Calculated properties

Calculations on In3GaAsSb3 [R3m] with PET-OMat-S (machine-learned potential) yield an elastic modulus C44 of 17.42 GPa, a VRH Poisson's ratio of 0.285, a Vickers hardness predicted by an empirical model of 2.978 GPa, a vL (polycrystal) of 3.504 km/s, an aggregate shear-wave velocity VS of 1.921 km/s and a Debye temperature from elastic wave velocities of 198.4 K.

With DFT (r2SCAN), we obtain for L12 CoPt3 (-1.5% biaxial strain in the (001) plane) a density of states within about 0.2 eV of the Fermi energy of 0.794 states/eV per atom, an average vF of 4.185 10⁵ m/s, a spin polarization P close to the Fermi level of -12.29 %, a largest atomic spin magnetic moment of 2.270 Bohr magnetons, a strain energy per atom of 6.968 meV/atom and an average in-plane normal stress (+ tensile, − compressive) of -5.342 GPa. Experiment gives unstrained CoPt3 (Cu3Au type, Pm-3m) an ordered moment of 1.64 μB (for Co, atomically ordered).

With vdW-DF-C09, we obtain for YZnAsO [P4/nmm] a calculated smallest direct gap of 1.259 eV. When it is measured, the band gap is 1.9 eV (optical).

With DFT (r2SCAN), we obtain for MgCN2 [C2/m] (remark: doubtful: two programs disagree under PBEsol) a directionally averaged lattice thermal conductivity κL at 300 K of 29.39 W/(m K) and an average κL at 300 K (isotopically pure) of 30.44 W/(m K).

With MACE-MPA-0 (machine-learned potential), we obtain for RbCrF6 [R-3] (-2.4% biaxial strain in the (0001) plane) a volume of 19 Å^3/atom.

Calculations on Be2Sn2P3Sb [C2] with PBEsol+D3(BJ) yield an electron effective mass of 0.34 m0.

With r2SCAN+D3(BJ), we obtain for Hf2TiTe6 [P-3m1] a formation energy of -0.9 eV/atom.

With DFT (r2SCAN), we obtain for Cd3ZnS3Te [P3m1] (-1.5% biaxial strain in the (0001) plane) (remark: doubtful: the gap is so narrow that the bands may be crossed or inverted) a calculated smallest direct gap of 0.090 eV.

With HISS, we obtain for Sb4Te4SeS [P2/m] a calculated smallest direct gap of 0.549 eV.

Calculations on Ni6SiAs [P4/mmm] with hybrid DFT (HSE06) yield a G_VRH of 92.29 GPa, an E_VRH of 243.0 GPa, an elastic modulus C11 of 327.9 GPa, an elastic modulus C12 of 168.5 GPa, an elastic modulus C13 of 166.6 GPa and an elastic modulus C33 of 326.0 GPa.

Calculations on Ti2SiC [R3m] with hybrid DFT (HSE06) yield a compression modulus of 178 GPa.

Calculations on Ti4WCo3 [P4/mmm] with DFT (r2SCAN) yield a lowest q = 0 optical phonon frequency ν_opt (minus sign if imaginary) of 70.83 cm⁻¹.

Calculations on chalcopyrite AgAlSe2 [I-42d] (+1% uniaxial strain along [100]) with DD-RSH-CAM yield a calculated smallest direct gap of 2.814 eV. In experiments on unstrained AgAlSe2 (I-42d), the band gap is 2.55 eV.

With WC, we obtain for Sr7CaP4 [R3m] a volume of 38 Å^3/atom.

Calculations on Ag4Au4Ge [I4/mmm] with MS-B86bl (remark: doubtful) yield a density of states within about 0.2 eV of the Fermi energy of 0.256 states/eV per atom.

With DFT (r2SCAN), we obtain for Al5P2As3 [Imm2] a calculated density of 3.195 g cm⁻³, a mean nearest-neighbor separation of 2.401 Å, a cell parameter a of 3.959 Å, a lattice constant b of 19.79 Å, a c of 5.594 Å and an average Al-site bond length (4 nearest neighbors) of 2.424 Å.

With DFT-PBEsol, we obtain for LiSrTlCl6 [P312] (remark: without LO-TO splitting) a highest phonon wavenumber at q = 0 (without LO–TO splitting) of 229 cm⁻¹.

With MACE-MPA-0 (machine-learned potential), we obtain for Bi4O4TeS [Cmmm] a compression modulus of 88 GPa.

Calculations on rutile VO2 [P42/mnm] (at 5 GPa) with HSE12s yield a largest atomic spin magnetic moment of 0.879 Bohr magnetons.

With optB88-vdW, we obtain for CsRbV2As4 [F-43m] a volume of 37 Å^3/atom.

Calculations on Cd2AlBiO6 [R3] with DFT-PBEsol (remark: without LO-TO splitting) yield a highest phonon wavenumber at q = 0 (without LO–TO splitting) of 594 cm⁻¹.

Calculations on Ca3N2 [P-3m1] with DFT-PBEsol (remark: without LO-TO splitting) yield a highest phonon wavenumber at q = 0 (without LO–TO splitting) of 410 cm⁻¹.

Calculations on MoFe3 [I4/mmm] with DFT-PBEsol (remark: doubtful) yield a vL (polycrystal) of 6.658 km/s, an aggregate shear-wave velocity VS of 3.682 km/s and a Debye temperature from elastic wave velocities of 543.6 K.

With DFT (LDA), we obtain for V2Mn [I4/mmm] a volume of 12 Å^3/atom.

Calculations on InAl4P5 [I-4] with DFT (LDA) (remark: doubtful) yield an electron effective mass of 0.32 m0.

Calculations on ZnPbP2 [I-42d] (+3% biaxial strain in the (001) plane, other dimensions held) with HISS yield a calculated VBM–CBM gap of 0.7 eV.

With optB88-vdW, we obtain for fluorite-type SrCl2 [Fm-3m] (-4.5% biaxial strain in the (001) plane) a strain energy per atom of 31.97 meV/atom and an average in-plane normal stress (+ tensile, − compressive) of -4.241 GPa.

Calculations on LiYTe2 [P3m1] with PET-MAD-S 1.6 (machine-learned potential) yield a G_VRH of 11.57 GPa, an E_VRH of 30.58 GPa, an elastic modulus C11 of 60.12 GPa, an elastic modulus C12 of 15.99 GPa, an elastic modulus C13 of 15.43 GPa and an elastic modulus C33 of 45.05 GPa.

With r2SCAN+SOC, we obtain for NbWS4 [Amm2] a density of states within about 0.2 eV of the Fermi energy of 0.434 states/eV per atom.

Calculations on Rh3Al [P63/mmc] with DFT (r2SCAN) yield a density of states within about 0.2 eV of the Fermi energy of 0.693 states/eV per atom.

With DFT-PBEsol, we obtain for Al4N2PAs [Cm] a density of states within about 0.4 eV of the Fermi energy of 0.141 states/eV per atom and a highest Γ-point phonon frequency of the simulation cell of 645.0 cm⁻¹.

With r2SCAN+D4, we obtain for Ca3BAsO3 [P63/mmc] (remark: without LO-TO splitting) a highest phonon wavenumber at q = 0 (without LO–TO splitting) of 1304 cm⁻¹.